Calculated properties

When a (211)-oriented Co₂B surface [I4/mcm] is calculated with DFT (r2SCAN), the WF is 4.95 eV. When KGdTe₂ [R3̄m] is calculated with DFT (r2SCAN), the shear modulus of elasticity is 19 GPa and the tensile modulus is 46 GPa. When ZnAl₂SnP₄ [I4̄2m] is calculated with DFT (r2SCAN), the magnetic moment is 0.00 μ_B/atom. When Y₆C₂O₂N [C2/m] is calculated with Boltzmann equation in the hybrid HSE06, the wave-like tunneling fraction of κL at 300 K from the Boltzmann transport equation with HSE06 is 3.49 % and the HSE06-BTE average phonon linewidth normalized by frequency at 300 K is 1.74 %. When a (130)-oriented Hf₂ZrGaC surface [Cmcm] is calculated with DFT (r2SCAN), the surface energy σ is 1.98 J m⁻². We ran vdW-DF-cx on ZrSn₂ [Fddd] and found that its D_calc is 8.16 g/cm^3, its formation energy ΔEcp relative to the most competing phases is -100 meV/atom and its DOS at the Fermi level is 0.37 per eV per atom. We ran DFT (r2SCAN) on Ba₄Sr₂Lu₃Bi₃O₁₈ [Cm] and found that its volume is 15.2 Å³/atom. We ran DFT (r2SCAN) on La₃AgSiS₇ [P6₃] and found that its D_calc is 4.65 g/cm^3, its formation energy ΔEcp relative to the most competing phases is -32 meV/atom and its crystal binding energy relative to isolated atoms is 5.20 eV per atom. We ran r2SCAN+rVV10 on YPSe₄ [P1̄] and found that its κL along a at 300 K (BTE, r2SCAN) is 2.25 W/m·K, its b-axis lattice thermal conductivity at 300 K from the Boltzmann transport equation with r2SCAN is 1.79 W/m·K, its lattice contribution to the c-axis thermal conductivity at 300 K from Boltzmann transport theory at the r2SCAN level is 0.68 W/m·K, its thermal-conductivity-weighted median phonon mean free path at 300 K from r2SCAN BTE calculations is 27.0 nm, its directionally averaged lattice thermal conductivity κl at 300 K for a monoisotopic composition (Peierls–Boltzmann equation, r2SCAN) is 1.60 W/m·K and its four-phonon (4ph) share of scattering among the phonons responsible for heat transport at 300 K from the Peierls–Boltzmann equation in r2SCAN is 7.2 %. We ran DFT (r2SCAN) on a (113)-oriented Sc₂NiGa₈ surface [P4/mmm] (treated as non-magnetic) and found that its WF is 4.40 eV. When orthorhombic BeSiN₂ is calculated with r2SCAN+rVV10, the magnetic moment is 0.00 μ_B/atom. We ran G0W0@r2SCAN on Ra₂Ge [Fm3̄m] and found that its τe at 2 eV (G₀W₀) is 6.2 fs, its single-shot GW inelastic MFP of excited electrons at 2 eV is 2.3 nm, its single-shot GW inelastic MFP of excited electrons at 5 eV is 0.9 nm, its G0W0 quasiparticle lifetime of holes 2 eV below the Fermi level is 1.8 fs and its inelastic scattering length of holes at 2 eV in the G0W0 approximation is 0.5 nm. When zircon-type HfSiO₄ is calculated with hybrid DFT (HSE06), the electronic dielectric constant is 3.53, the lowest Γ-point optical vibrational wavenumber is 150 cm^-1 and the highest zone-centre phonon wavenumber with the longitudinal-optical (LO) correction is 1118 cm^-1. When HfSiO4 (phase not stated) is measured, the electronic permittivity is 3.8. When a (211)-oriented AuCd₃ surface [Pm3̄m] is calculated with DFT (r2SCAN), the surface energy σ is 0.51 J m⁻². When FeSe [P4/nmm] (treated as non-magnetic) is calculated with r2SCAN+rVV10, the volume is 18.1 Å³/atom. Experimentally, FeSe (P4/nmm) has a volume of 19.68 Å³/atom (293 K, diffraction). We ran DFT (r2SCAN) on a (001)-oriented ordered Hf₀.₅Ti₀.₅O₂ surface [P1̄] and found that its surface energy σ is 0.95 J m⁻². When HfTaN [P4/nmm] is calculated with Eliashberg theory (on r2SCAN's linear response, with PBEsol's spin-orbit correction), the r2SCAN electronic specific heat coefficient γ, including any spin-orbit correction is 5.12 mJ/(mol K²), the anisotropic Eliashberg Tc with the r2SCAN functional (incl. SOC correction, if any) is 5.5 K, the EPC constant λ is 0.65, the isotropic Eliashberg Tc is 4.1 K, the r2SCAN Fermi-surface spread of the superconducting gap Δk, including any spin-orbit correction is 96 % and the clean-limit λL (r2SCAN, SOC-corrected where applicable) is 53 nm. We ran DFT (r2SCAN) on Sr₃Be₂O₅ [P2₁/c] and found that its magnetic moment is 0.00 μ_B/atom. We ran DFT (r2SCAN) on antiperovskite Ni₃ZnC and found that its formation energy per atom is -0.04 eV per atom. We ran r2SCAN+rVV10 on a (010)-oriented AgZnInTe₃ surface [Cc] and found that its IP is 5.13 eV. We ran r2SCAN+rVV10 on DyAlO₃ [Pnma] and found that its shear modulus of elasticity is 129 GPa and its tensile modulus is 323 GPa. When La₃InTe₆ [P2₁/m] is calculated with DFT (r2SCAN), the high-frequency dielectric constant ε∞ (r2SCAN) is 11.15. We ran DFT (r2SCAN) on TaPt₂ [Cmcm] and found that its formation energy per atom is -0.82 eV per atom. We ran DFT (r2SCAN) on BaSn₂Bi [Cm] and found that its volume is 33.4 Å³/atom. We ran r2SCAN+DMFT at 600 K with a fixed double counting on Mn₈Si₂B₃ [Pmmn] and found that its sensitivity of the electrical resistivity to a factor-of-ten decrease in the assumed scattering rate is 3 %, its paramagnetic PF (DMFT, 600 K) is 0.2 μW/(cm K²) and its electronic thermal conductivity κe in the paramagnetic state at 600 K from DMFT is 9.7 W/m·K. We ran DFT (r2SCAN) on Cu₂BeSiTe₄ [I4̄2m] and found that its D_calc is 5.58 g/cm^3, its formation energy ΔEcp relative to the most competing phases is 35 meV/atom and its crystal binding energy relative to isolated atoms is 3.35 eV per atom. When Zr₃AuS [Cmcm] (temperature: 300, mass of: Au, mass: 91.2) is calculated with Boltzmann equation in r2SCAN+rVV10, with Au's mass set to 91.2 (remark: without scattering by electrons; metallic, and in good metals electrons carry most of the heat; the lattice part leaves out scattering by electrons, so may be too high), the r2SCAN Boltzmann-transport lattice thermal conductivity κ_lat at 300 K, averaged over x, y and z, with the mass of one element artificially changed is 3.85 W/m·K, the maximum directional κL at 300 K from the r2SCAN phonon Boltzmann transport equation with one element's mass modified is 4.79 W/m·K, the lattice thermal conductivity along the least conductive direction at 300 K (BTE, r2SCAN, one element's atomic mass modified) is 2.57 W/m·K, the ratio of κph along the most conductive direction to that along the least conductive at 300 K with one element assigned a different mass (Boltzmann transport, r²SCAN meta-GGA) is 1.87, the isotopically pure average lattice thermal conductivity at 300 K (r2SCAN, BTE, one element's mass changed) is 4.01 W/m·K and the lattice thermal conductivity along the a axis at 300 K from the Boltzmann transport equation in r2SCAN with the atomic mass of one element changed is 4.21 W/m·K. We ran DFT (r2SCAN) on RhAuSn₂ [P3̄m1] and found that its shear modulus of elasticity is 39 GPa and its tensile modulus is 105 GPa. We ran r2SCAN+rVV10 on Au₂(SeO₃)₂(SeO₄) [Cmc2₁] and found that its magnetic moment is 0.00 μ_B/atom. When ZrSi₂O₆ [C2/c] is calculated with DFT (r2SCAN), the formation energy per atom is -3.23 eV per atom. When a (111)-oriented NiRhB surface [Pnma] (treated as non-magnetic) is calculated with DFT (r2SCAN), the surface energy σ is 2.39 J m⁻². We ran r2SCAN+rVV10 on γ-In₂Se₃ and found that its volume is 28.9 Å³/atom. When it is measured, the volume is 28.22 Å³/atom (diffraction).